{"compound": "CrAu3", "space_group": "Pm-3m", "system": "(111) face, thickness t = 7.0 Å", "method": "PBEsol", "specific surface energy [J m-2]": 1.14}
{"compound": "CdMnCl4", "system": "nanosheet", "method": "WC", "net magnetic moment μ [μ_B/atom]": 0.83}
{"compound": "CsCl-type PdAl", "system": "(110) face, thickness t = 8.7 Å", "method": "LDA (VWN)", "remark": "doubtful: it includes the strain energy of another functional's geometry", "specific surface energy [J m-2]": 1.50}
{"compound": "rock-salt CaTe", "system": "(110) face, thickness t = 15.6 Å", "method": "HSE06", "theoretical E_gap [eV]": 2.13, "experimental value": "bulk CaTe (Fm-3m): optical gap 4.1 eV"}
{"compound": "NbWGe2Si2", "space_group": "Cm", "system": "(010) face, thickness t = 9.8 Å", "method": "rev-vdW-DF2", "remark": "doubtful: it includes the strain energy of another functional's geometry", "specific surface energy [J m-2]": 2.38}
{"compound": "Nb2Br3Cl5", "space_group": "P1", "method": "vdW-DF-cx", "enthalpy of mixing ΔH_mix from the C2/m end members NbCl4 and NbBr4 [meV/atom]": 10.97}
{"compound": "HfZrSiGeO8", "space_group": "I-4", "method": "revPBE", "remark": "doubtful: it includes the strain energy of another functional's geometry", "enthalpy of mixing ΔH_mix from the I-4 end members HfZrGe2O8 and HfZrSi2O8 [meV/atom]": 5.378}
{"compound": "PbSnBr4", "space_group": "C2/m", "system": "sheet, 2 layers", "method": "PBE0@PBE", "theoretical E_gap [eV]": 3.71}